Cu2NiO2 [R-3m, #166] | DFT-HSE06 (remark: doubtful: it relaxed to a cell whose proportions differ from the given one's by over 8%) | computed energy gap: 0.00 eV
Ga2PSb [R3m, #160], (0001) in-plane biaxial strain of +1.2% | MACE-MPA-0 (machine-learned potential) | average volume per atom: 25.5 Å^3/atom
Sr2AsCl [R-3m, #166] | DFT-PBEsol | hole effective mass mh* harmonically averaged over directions: 0.562 mₑ | modulus of rigidity (Hill average): 18.87 GPa | Hill-averaged Young's modulus: 47.06 GPa | elastic stiffness c11: 64.79 GPa | elastic stiffness c12: 20.85 GPa
half-Heusler VCoSn | DFT-HSE06 | lowest optical phonon frequency at Γ (imaginary shown as negative): 232.2 1/cm
Ag3AsO4 [P-43n, #218], (001) in-plane biaxial strain of +3% | DFT-HSE06 | computed Eg (direct): 1.366 eV; vs observed: Ag3AsO4 (P-43n): optical gap 1.55 eV (from a Tauc plot for direct transitions, at an unstated temperature, by diffuse reflectance, on a powder)
PdPtH6 [R-3, #148], (10-10) in-plane biaxial strain of +0.8% | SevenNet-l3i5 (machine-learned potential) | average volume per atom: 8.7 Å^3/atom
Ti4GeC2Sb [P-6m2, #187] | PET-OMAD-S (machine-learned potential) (remark: without LO-TO splitting) | highest phonon wavenumber at q = 0 (without LO–TO splitting): 618 1/cm
IrSi2 [Pnnm, #58] | TM | density of electronic states g(E) within roughly 0.2 eV on either side of the Fermi level: 0.314 states/eV per atom
Al7P4As3 [R3m, #160] | EV93 | conduction-band effective mass: 0.36 mₑ
ZrTa2C [Cmmm, #65], (001) in-plane biaxial strain of +1% | DFT-HSE06 (remark: without LO-TO splitting) | highest phonon wavenumber at q = 0 (without LO–TO splitting): 757 1/cm
ZrTiAs2 [P-6m2, #187] | r²SCAN+rVV10 | average volume per atom: 18.8 Å^3/atom
chalcopyrite CdSnAs2, (110) in-plane biaxial strain of +1.6% | MACE-MPA-0+D3(BJ) (machine-learned potential) | average volume per atom: 28.7 Å^3/atom
Ca2Ni [I4/mcm] | DFT-PBEsol | computed energy gap: 0.00 eV
Li4NCl [R-3m], +0.5% biaxial strain in the (0001) plane | rev-vdW-DF2 | average volume per atom: 13.0 Å^3/atom
MgY4Se7 [Cm], +2% uniaxial strain along [010] | DFT-PBEsol | unit-cell edge length a: 12.93 Å | b lattice parameter: 3.998 Å | lattice parameter c: 11.81 Å | ρ: 5.262 g/cc | average distance from each atom to its closest neighbor: 2.766 Å | d_min(Mg–first shell): 2.657 Å
In2GaAlP4 [Pm, #6], -3% [010] uniaxial strain, lateral dimensions fixed | DFT-HSE06 | lowest optical phonon frequency at Γ (imaginary shown as negative): 54.72 1/cm
VMoS2Se2 [P-6m2] | r²SCAN+rVV10 | lowest optical phonon frequency at Γ (imaginary shown as negative): 30.03 1/cm
LaGaSe2 [P2_1, #4], pressure: 1 GPa | AM05 | computed energy gap: 0.48 eV
TiIrRhPb [I-4m2] | PET-OMat-S (machine-learned potential) (remark: without LO-TO splitting) | highest phonon wavenumber at q = 0 (without LO–TO splitting): 207 1/cm
Y3SiC [Pm-3m, #221] | DFT (LDA) | average volume per atom: 21.0 Å^3/atom
TaNbW6 [Cmmm, #65] | DFT (LDA) (remark: doubtful: it includes the strain energy of another functional's geometry) | enthalpy of formation: -0.06 eV per atom
Ba2MnO3 [Immm, #71] | PET-OMat-S (machine-learned potential) | K0: 56 GPa
LiCdSb [P6_3mc, #186] | DFT-PBEsol | elastic stiffness c44: 15.29 GPa | ν (Hill average): 0.327 | polycrystalline longitudinal elastic wave velocity vl: 3.353 km/s | aggregate shear-wave velocity VS: 1.700 km/s | θD from elastic constants: 198.0 K
CdGa4P4Se [R3m, #160] | PET-OMat-S+D3(BJ) (machine-learned potential) | modulus of rigidity (Hill average): 21.66 GPa | Hill-averaged Young's modulus: 59.19 GPa | elastic stiffness c11: 127.7 GPa | elastic stiffness c12: 47.15 GPa | elastic stiffness c13: 40.71 GPa | elastic stiffness c33: 151.5 GPa